Crystal  Space group  Case  observed  Functional  Result
monoclinic As2 Ga1 In5 P2 Sb2  C2, #5  -  -  r2SCAN+rVV10  ΔEf -0.27 eV atom⁻¹
monoclinic Ba2 Br1 N2  C2/c, #15  ε_[100] = -2.4%, uniaxial  -  HISS  DOS near EF (about ±0.2 eV) 0.151 states/eV per atom; energy relative to the unstrained structure 2.283 meV per atom; uniaxial stress σ (positive in tension) -1.239 GPa
tetragonal Br5 Cs2 I1 Ti1  I4mm, #107  (110) plane strained biaxially by -1%  -  r2SCANh+SOC  calculated electronic band gap 1.82 eV
orthorhombic Br1 S1  Aea2, #41  under 6 GPa  -  HSE06+D3  lowest optical phonon frequency at Γ (imaginary shown as negative) 49.28 1/cm
KInSe2  P-3m1  -  KInSe2 (C2/c): volume = 31.17 Å³/atom (diffraction)  rev-vdW-DF2  V/N 27.8 Å3/atom
orthorhombic B1 Cu1 Hg2 S2 Se2  Pmn21, #31  -  -  SevenNet-l3i5 (machine-learned potential)  Voigt–Reuss–Hill shear modulus 18.91 GPa; polycrystalline Young's modulus (Hill) 51.31 GPa; VRH Poisson's ratio 0.356; polycrystalline longitudinal elastic wave velocity vl 3.577 km s⁻¹; polycrystalline transverse sound velocity 1.689 km s⁻¹; θD from the mean sound velocity 202.4 K
La2Pd2GeAs  P-6m2  -  -  GGA-PBEsol  ΔEf -1.10 eV atom⁻¹
YTaN2O  Ima2  -  -  r²SCAN  total (electronic + ionic) dielectric constant 129.4